Calculations on CdGePSb in R3m with PET-OMAD-S (machine-learned potential) yield a mean atomic volume of 27 Å^3/atom.
With GFN1-xTB (tight binding), we obtain for GaAs in P63/mmc a mean atomic volume of 20 Å^3/atom. Experimentally, GaAs (F-43m) has a volume of 22.59 Å³/atom (diffraction).
With PET-OMat-S (machine-learned potential), we obtain for nickel monosilicide (NiSi) in F-43m a mean atomic volume of 17 Å^3/atom. When NiSi (Pnma) is measured, the volume is 12.15 Å³/atom (diffraction).
Calculations on 4H-Ag in P63/mmc with PET-OMat-S (machine-learned potential) yield a mean atomic volume of 18 Å^3/atom. When Ag (P63/mmc) is measured, the volume is 18.04 Å³/atom (diffraction).
Calculations on wurtzite cadmium telluride in P6<sub>3</sub>mc with Stillinger-Weber (force field) yield a mean atomic volume of 34 Å^3/atom. Measurements on CdTe (F-43m) find a volume of 34.01 Å³/atom (diffraction).
Calculations on ScInGa<sub>2</sub>O<sub>6</sub> in R3 (-1.5% (0001) biaxial strain) with SevenNet-0+D3(BJ) (machine-learned potential) yield a mean atomic volume of 11 Å^3/atom.
Calculations on WC in P63mc with GGA-PBEsol yield a mean atomic volume of 12 Å^3/atom. In experiments on WC (P-6m2), the volume is 10.38 Å³/atom (300 K, diffraction).
With PET-MAD-S 1.6 (machine-learned potential), we obtain for Na<sub>2</sub>BaMgP<sub>2</sub>O<sub>8</sub> in P-3 (-2.25% (0001) biaxial strain) a mean atomic volume of 12 Å^3/atom. Measurements on unstrained Na2BaMgP2O8 (P-3) find a volume of 12.17 Å³/atom (diffraction).
With PET-MAD-S 1.6+D3(BJ) (machine-learned potential), we obtain for aluminum thiophosphate (AlPS<sub>4</sub>) in P-42c (+1% (001) biaxial strain) a mean atomic volume of 24 Å^3/atom. When unstrained AlPS4 (P222) is measured, the volume is 23.99 Å³/atom (diffraction).
Calculations on InNaO in P4/mmm with PBE+D3 yield a mean atomic volume of 17 Å^3/atom.
With MACE-MPA-0 (machine-learned potential), we obtain for SnSiGe<sub>2</sub> in P-4m2 a mean atomic volume of 25 Å^3/atom.
Calculations on GdY<sub>2</sub>Zn<sub>4</sub>Sn<sub>4</sub> in Immm with PBE+U yield a mean atomic volume of 23 Å^3/atom.
Calculations on PbSnSTe in Pmm2 (-1% biaxial strain in the (001) plane) with LDA yield a mean atomic volume of 29 Å^3/atom.
With r²SCAN, we obtain for Sn<sub>2</sub>GeSi in R3m (under 1.5 GPa) a mean atomic volume of 27 Å^3/atom.
With GFN1-xTB (tight binding), we obtain for Ga5AlP6 in P3m1 (-0.5% uniaxial strain along [1-100]) a mean atomic volume of 22 Å^3/atom.
Calculations on zinc germanium nitride (ZnGeN<sub>2</sub>) in R3m ([0001] axis strained uniaxially by -1%) with GGA-PBE yield a mean atomic volume of 12 Å^3/atom. Experimentally, unstrained ZnGeN2 (Pna21) has a volume of 11.40 Å³/atom (diffraction).
With LDA, we obtain for BaPd5 in P6/mmm a mean atomic volume of 18 Å^3/atom.
Calculations on CdHgZnTe<sub>3</sub> in P3m1 with r²SCAN yield a mean atomic volume of 33 Å^3/atom.
Calculations on GaAl<sub>3</sub>N<sub>4</sub> in P-43m with LAK yield a mean atomic volume of 11 Å^3/atom.
With GGA-PBEsol, we obtain for zirconium carbosulfide MAX phase (under 5 GPa) a mean atomic volume of 15 Å^3/atom. In the lab, Zr2CS (P63/mmc) at ambient pressure shows a volume of 15.12 Å³/atom (diffraction).
With GGA-PBEsol, we obtain for Sn<sub>2</sub>CGe in R3m ([1-100] axis strained uniaxially by -1%) a mean atomic volume of 22 Å^3/atom.
With GGA-PBE, we obtain for TaWMo in Fmm2 a mean atomic volume of 17 Å^3/atom.
With GGA-PBE, we obtain for SrLaInO<sub>4</sub> in I4mm a mean atomic volume of 16 Å^3/atom.
Calculations on MoSTe in R3m with r2SCAN+D3(BJ) yield a mean atomic volume of 21 Å^3/atom.